Crystal & Symmetry & Case & Theory & Remark & Result & experimental value \\
\hline
TiAgAl2 & P4/mmm, no. 123 & at 4.5 GPa & DFT-PBE & - & V/N 15.7 Å³ per atom & - \\
ordered Zr0.5Ti0.5Se2 & P2/m, no. 10 & +1% biaxial strain in the (100) plane & PBE+D3(BJ) & - & longest Se–X distance (X = first-shell neighbor) 2.671 angstrom; ε⊥ (normal to the (100) plane) -0.503 % & - \\
Gd2Pd2Bi & P4/mbm, no. 127 & - & PBE+U & - & net magnetization 2.95 μ_B/atom & - \\
ordered InSe0.5S0.5 & - & atomically thin sheet, +0.5% biaxial strain in its plane & DFT-PBE & - & ⟨dNN⟩ 2.616 angstrom; height difference Δz between the highest and lowest atoms 5.256 angstrom; shortest bond length from S to its first coordination sphere 2.572 angstrom; longest S–X distance (X = first-shell neighbor) 2.572 angstrom & - \\
Sc2InGaSe6 & R3, no. 146 & - & SevenNet-0 (machine-learned potential) & - & formation enthalpy -1.02 eV per atom & - \\
Mn3CuZn4 & Cmmm, no. 65 & +1.2% shear strain between [010] and [001] & PET-OMat-S (machine-learned potential) & - & strain energy Es 0.302 meV/atom; shear stress σs 0.593 GPa & - \\
Cs4MnAs2Cl12 & R-3m, no. 166 & +1.5% uniaxial strain along [1-100], other dimensions held & DFT-PBE & - & highest spin moment of any atom 4.663 Bohr magnetons & - \\
MnPtAs & P42/mmc, no. 131 & - & rev-vdW-DF2 & - & computed VBM–CBM gap 0.00 eV & - \\
LaHgGa & P-6m2, no. 187 & - & SevenNet-0 (machine-learned potential) & without LO-TO splitting & ω_max(Γ) 137 cm-1 & - \\
AlB2-type tantalum diboride & P6/mmm, no. 191 & - & MS2 & doubtful: it includes the strain energy of another functional's geometry & formation enthalpy -0.62 eV per atom & formation enthalpy = -50.2 kcal/mol \\
VS2 (vanadium(IV) sulfide) & - & atomically thin sheet, +2% biaxial strain in its plane & DFT-PBE & - & electron affinity 5.88 eV & - \\
GaAlNP & R3m & - & PET-OMat-S (machine-learned potential) & - & lowest ω_opt(Γ) (< 0 if imaginary) 121.6 cm-1 & - \\
ScNbZr2H6 & Amm2, no. 38 & at 1.5 GPa & rVV10 & - & density 5.265 g/cm³; ⟨dNN⟩ 1.981 angstrom; mean distance between the H site and its first-shell neighbors 2.203 angstrom & - \\
Ga3P2As & P3m1, no. 156 & +1.5% shear strain between [11-20] and [0001] & HSE06@PBE & - & computed VBM–CBM gap 1.98 eV & - \\
ordered AlTe0.5Se0.5 & R3m, no. 160 & - & DFT (LDA) & - & elastic stiffness c13 11.21 GPa; elastic stiffness c33 30.97 GPa; elastic stiffness c44 8.05 GPa; Hill-averaged Poisson ratio 0.256 & - \\
rock-salt baria & Fm-3m, no. 225 & at 4 GPa & DFT-r2SCAN & without LO-TO splitting & ω_max(Γ) 145 cm-1 & BaO (Fm-3m) at ambient pressure: highest zone-centre phonon = 146 cm⁻¹ (infrared TO mode) \\